* rhombohedral CdInAlO4 (R3m): GGA-PBEsol hole mass (harmonic mean over directions) 2.438 m_e, shear modulus (Hill average) 38.11 GPa, Young's modulus (Hill average) 106.3 GPa, elastic constant C11 223.0 GPa, elastic constant C12 125.3 GPa
* Sn3Ge5S4Se4 (Pm), sheet, 2 layers: rev-vdW-DF2 hole mass (harmonic mean over directions) 0.309 m_e
* CsCl-type iron monoaluminide(110) surface, 6.1 Å thick: MACE-MPA-0 (machine-learned potential) surface energy 1.84 J/m2
* BaCdSbF (P4/nmm): PET-OMat-S+D3(BJ) (machine-learned potential) volume 25.5 Å³/atom; vs experimental value: volume = 25.53 Å³/atom (200 K, diffraction)
* rhombohedral BiSbSTe2 (R3m): MACE-MPA-0+D3(BJ) (machine-learned potential) volume 29.6 Å³/atom
* orthorhombic SnGeSeTe (Pmc21), nanosheet, number of layers: 3: HSE06@PBE (remark: doubtful) electron affinity 3.44 eV
* indium antimonide, (110)-cut slab, thickness t ≈ 9 Å: GGA-PBEsol calculated band gap 0.69 eV
* orthorhombic ScVSi2(010) surface (Pmc21), 10.1 Å thick: DFT-LDA work function 3.42 eV
* trigonal HfTaNbC3(11-20) surface (P3m1), 9.5 Å thick: r²SCAN work function 3.70 eV
* WPtNi (Imm2), (100) surface, 5.4 Å film: GGA-PBE density of states within about 0.2 eV of the Fermi level 0.685 states/eV per atom
* Co4Al3Fe (Im-3m), neutral Co vacancy, 32-atom cell, from the pure elements: GGA-PBE formation energy 1.38 eV
* monoclinic GaAl (Pm), neutral Ga-site vacancy (next to 5 Al and 7 Ga), 32-atom cell, Ga-rich growth conditions: GGA-PBE (remark: doubtful: it includes the strain energy of another functional's geometry) formation energy 0.05 eV